Computed values

Q: What does DFT (LDA) give for SC16 gallium arsenide (Pa-3, No. 205) (+1.5% biaxial strain in the (111) plane)?
A: The volume is 20.9 Å³ per atom.
In experiments on unstrained GaAs (F-43m), the volume is 22.59 Å³/atom (diffraction).

Task: estimate the revPBE result for AlO3Sb (Pm-3m, No. 221).
Answer: Poisson's ratio (Hill average) 0.251, longitudinal speed of sound in a polycrystal 7.302 km/s, transverse speed of sound in a polycrystal 4.213 km/s and elastic Debye temperature 630.0 K

Task: estimate the DFT-PBEsol result for the zirconium molybdenum oxide ZrMoO6 (Pmm2, No. 25) (-3% biaxial strain in the (100) plane, other dimensions held).
Answer: mean distance to the nearest neighbour 1.882 Å, shortest distance from Mo to its first shell of neighbours 1.738 Å and longest distance from Mo to its first shell of neighbours 1.940 Å

Q: What does DFT-PBE give for LiBiO3 (R-3) (on the lattice of LiNbO3)?
A: The static permittivity is 12.4.

Task: estimate the DFT-PBEsol result for the lead germanide Pb2Ge (Fm-3m, No. 225).
Answer: lowest optical phonon at the zone centre (negative if imaginary) 74.03 cm⁻¹

Task: estimate the DFT-PBE result for LiNbO3-type magnesium metasilicate (+1.2% biaxial strain in the (0001) plane).
Answer: volume 8.8 Å³ per atom
When unstrained MgSiO3 (Pbca) is measured, the volume is 10.43 Å³/atom (diffraction).

Task: estimate the DFT-PBEsol result for the zirconium tantalum aluminum carbide ZrTa8AlC6 (P-6m2, No. 187) (+0.8% biaxial strain in the (0001) plane).
Answer: computed band gap 0.00 eV

Task: estimate the PET-MAD-S 1.6 (machine-learned potential) result for aluminum nitride (P6_3/mmc, No. 194).
Answer: volume 8.4 Å³ per atom
As measured, AlN (P63mc) has a volume of 10.43 Å³/atom (diffraction).

Task: estimate the MACE-MPA-0 (machine-learned potential) result for WSiC2 (P3m1) (remark: without LO-TO splitting).
Answer: top optical phonon 732 cm⁻¹

Task: estimate the RPBE result for ordered Sn0.375Ge0.625 (Cm, No. 8) (+2.25% shear strain between [010] and [100]).
Answer: density of states within about 0.2 eV of the Fermi level 0.132 states/eV per atom, energy relative to the unstrained cell 1.149 meV/atom and shear stress 0.538 GPa

Task: estimate the PBE+U result for MnFeNi4O8 (F-43m).
Answer: computed gap between filled and empty bands at the mesh's k-points, which can be wider than the band gap (0 if under 0.1 eV) 0.00 eV

Task: estimate the PET-MAD-S 1.6 (machine-learned potential) result for hexagonal tungsten mononitride (P-6m2, No. 187) (+2.4% uniaxial strain along [1-100]).
Answer: lowest optical phonon at the zone centre (negative if imaginary) 395.3 cm⁻¹